## WMoSeS3 (space group P3m1, trigonal)
r2SCAN+D4 results
volume per atom: 20.5 A^3/atom

## Sr2Bi2CuO6 (Bi2201) (space group I4/mmm, tetragonal)
r2SCAN results
mass per unit volume: 7.41 g/cc
decomposition energy ΔEd (compound minus competing phases): 109 meV atom⁻¹
crystal binding energy relative to isolated atoms: 4.42 eV atom⁻¹
electronic DOS g(EF): 0.15 per eV per atom
experiment: Sr2Bi2CuO6 (Bi2201): density = 7.05 g/cm³ (maximum density of ceramics, approximate)

## NaN3 (space group R-3m, rhombohedral)
HSE06 results
formation energy per atom: -0.01 eV atom⁻¹
experiment: formation enthalpy = 5.19 kcal/mol (298 K)

## KNaSn2O3 (space group R32, rhombohedral)
r2SCAN results
magnetic moment: 0.00 μB/atom

## Y3Ge5 (space group P-62m, hexagonal)
isotropic Eliashberg theory in PBEsol results
superconducting Tc within the isotropic approximation to Eliashberg theory: 2.0 K

## YSb7 (space group Pm-3m)
PBE results
magnetic moment: 0.00 μB/atom

## SrPd2Si2 (space group I4/mmm)
r2SCAN results
mass per unit volume: 6.38 g/cc
electronic DOS g(EF): 0.54 per eV per atom

## SrAu2Al2 (space group P4/nmm, tetragonal)
r2SCAN results
intraband plasma energy at the r2SCAN level: 5.01 eV
r2SCAN resistivity of a square wire of width 8 nm at 300 K: 31.9 μΩ cm
r2SCAN electron-phonon resistivity at 77 K in the Ziman approximation: 4.74 μΩ cm
r2SCAN phonon-limited TCR at 300 K: 0.35 % per K
Drude relaxation time at 300 K (r2SCAN): 8.0 fs
ratio of the resistivity along the least conductive direction to that along the most conductive: 2.48

## Mg3InN (space group Pm-3m, cubic)
r2SCAN results
formation energy per atom: -0.43 eV atom⁻¹

## GaAlTe2 (space group I4cm, tetragonal)
r2SCAN+D4 results
mass per unit volume: 4.97 g/cc
decomposition energy ΔEd (compound minus competing phases): 101 meV atom⁻¹

## Cs4BaSb2 (space group R3m)
r2SCAN results
volume per atom: 51.0 A^3/atom

## ZrGeTe4 (space group Cmc2_1, orthorhombic)
rev-vdW-DF2 results
theoretical bandgap: 0.19 eV
experiment: band gap = 0.5 eV (photoresponse onset)